How well do first-principles methods describe C8H4N2O2 (P21/c)?

### Volume
| source | value | notes |
|---|---|---|
| r²SCAN+D3(BJ) | 10.53 Å³/atom | calculated |
| rVV10 | 10.49 Å³/atom | calculated |
| r²SCAN+rVV10 | 9.74 Å³/atom | calculated |
| HSE06+D3 | 10.79 Å³/atom | calculated |
| experiment | 10.21 Å³/atom | 173 K, diffraction |